DFT results

Crystal  Space group  lab value  Functional  Result
ellisite (Tl3AsS3)  -  volume = 26.41 Å³/atom (diffraction)  PBE  volume 29.2 A^3/atom
Ni2AsSe  P-6m2  -  r2SCAN  G 44 GPa; E 118 GPa
CaHfN2  P4/nmm  -  HSE06  calculated VBM–CBM gap 2.85 eV
Zn2AlSbN4  I-4  -  r2SCANh  magnetic moment 0.00 Bohr magnetons per atom
KNaNiF5  Pmmm  -  r2SCAN+U  volume 14.8 A^3/atom
CuCd2GaTe4  I-42m  -  r2SCAN  volume 31.1 A^3/atom
ScPd2  Immm  -  r2SCAN  G 36 GPa; E 100 GPa
Ta2CBr2  R-3m  -  r2SCAN+rVV10  volume 17.4 A^3/atom